DFT results

Y3Ag2In (P4/mmm), (110) surface, 5.1 Å film by r2SCAN -> work function 3.39 eV
PdNi2Al3 (P4/mmm, no. 123), (1 1 0) surface, 10.3 Å thick film by HSE03 (remark: doubtful: it includes the strain energy of another functional's geometry) -> surface energy 1.57 J/m2
chalcopyrite ZnSiP2 by r2SCAN -> bulk modulus 95 GPa [experiment: bulk modulus 97.5 GPa (powder)]
rock-salt InSe (Fm-3m), (001) surface, 17.4 Å film by HSE12s -> work function 4.25 eV [experiment: InSe (R3m): work function 4.5 eV ((001) face, XPS secondary-electron cutoff)]
GaAl6Sb7 (R3m, no. 160), neutral V_Al center (site 5 of 6), 42-atom host supercell by PBEsol (remark: doubtful) -> net spin moment of the cell 1 μB
Cs3La3Te5S (Cm, no. 8) by PET-OMAD-S (machine-learned potential) -> transverse speed of sound in a polycrystal 1.484 km/s, elastic Debye temperature 143.9 K
Ir2Co2NiAl5 (P2/m, no. 10), (1 1 0) surface, 5.3 Å thick film by BEEF-vdW -> computed band gap 0.00 eV
Hf2Au2In (P42/mnm, no. 136) by r2SCAN -> formation energy -0.52 eV/atom
MnCo4Ni4 (I4/mmm), (100) surface, 3.7 Å film by HSE06 -> density of states within about 0.2 eV of the Fermi level 0.296 states/eV per atom, spin polarisation near the Fermi level -12.59 %, largest spin moment on one atom 3.924 μB
VMoO5 (P4/n), La substituting for Mo, 1 in 4 by PBEsol -> lattice constant a 6.658 Å, lattice constant c 4.302 Å, mean distance from the doped site to its 4 nearest neighbours 2.281 Å, change in volume per atom -0.634 %
Ta2Ru3Co3 (P-4m2, no. 115), Pt_Co center (next to 4 Co, 4 Ru and 4 Ta), substituted fraction x = 1/12 by PBEsol -> substitution energy -0.88 eV
SrAg2GeS4 (I222), (001) surface, 3.8 Å film by PBEsol -> surface energy 0.42 J/m2
Ba5Au2O8 (I4/mmm), Co substituting for Au, 1 in 4 by r2SCAN -> lattice constant a 8.601 Å, lattice constant c 7.011 Å, mean distance from the doped site to its 4 nearest neighbours 1.861 Å, change in volume per atom -1.397 %
Ca2Zn3In (Cm, no. 8) by r2SCAN -> density of states within about 0.4 eV of the Fermi level 0.441 states/eV per atom
WRh4Pt4 (I4/mmm, no. 139), (0 0 1) surface, 7.8 Å thick film by r2SCAN -> computed band gap 0.00 eV
Mg4HfAg5 (P4/mmm, no. 123), (1 0 1) surface, 12.5 Å thick film by PBEsol -> density of states within about 0.2 eV of the Fermi level 0.493 states/eV per atom
Hf2NiAl3 (P63/mmc, no. 194), neutral Al_Ni center, supercell size: 36 atoms, reference: pure elements by HSE06 (remark: doubtful: it includes the strain energy of another functional's geometry) -> formation energy 0.29 eV
RhPtPdSn (Pmmm), neutral Pt vacancy, 32-atom cell, from the pure elements by N12 (remark: doubtful: it includes the strain energy of another functional's geometry) -> formation energy 1.62 eV
Ti2WCu (P4/mmm, no. 123) by vdW-DF2 -> density of states within about 0.2 eV of the Fermi level 0.987 states/eV per atom, mean Fermi velocity 3.227 10⁵ m/s
TiAgIn (C2/m, no. 12) by PBEsol -> formation energy -0.09 eV/atom
Cr2Co (I4/mmm, no. 139), Mn_Co center, substituted fraction x = 1/9 by PBEsol -> lattice constant a 2.419 Å, lattice constant c 11.07 Å, mean distance from the doped site to its 12 nearest neighbours 2.449 Å, change in volume per atom 0.389 %
wolframite-type MgMoO4, (1 1 0) surface, 7.2 Å thick film by HISS -> ionization potential 9.43 eV
Au5Sn (R32), Rh substituting for Sn, 25% Rh by HSE06 -> density of states within about 0.4 eV of the Fermi level 0.303 states/eV per atom
Zn2Al3 (P-3m1, no. 164), (0001) surface, 11.5 Å thick film by LDA -> density of states within about 0.2 eV of the Fermi level 0.457 states/eV per atom